First-principles data

Cs4CNCl3(131) slab in Aem2 by r2SCAN meta-GGA (remark: perhaps lowered by a distortion) → surface energy 0.17 J/m²
MoTl2O6 in C2/c by r2SCAN meta-GGA → calculated least direct gap 1.22 eV
Ga3Cu5Cr2 in P4/nmm by r2SCAN meta-GGA → density 8.06 g/cm³, energy above competing phases 33 meV/atom, states at Fermi level 0.29 per eV per atom
Ti2V3P5 in Cmcm by r2SCAN+rVV10 → calculated band gap 0.00 eV
AgTi5Ca in P6/mmm by r2SCAN meta-GGA → formation energy 0.21 eV per atom
trizirconium tetranitride in Pnma by r2SCAN meta-GGA → calculated band gap 0.35 eV; vs lab value: band gap 1.8 eV (optical absorption)
Co2CaO4 in P4122 by r2SCAN meta-GGA (remark: the magnetic order is undecided) → magnetic moment 0.00 μB per atom
MoTaO in P-1 by r2SCAN meta-GGA → density 11.64 g/cm³, energy above competing phases 79 meV/atom, cohesive energy 6.94 eV/atom, states at Fermi level 0.25 per eV per atom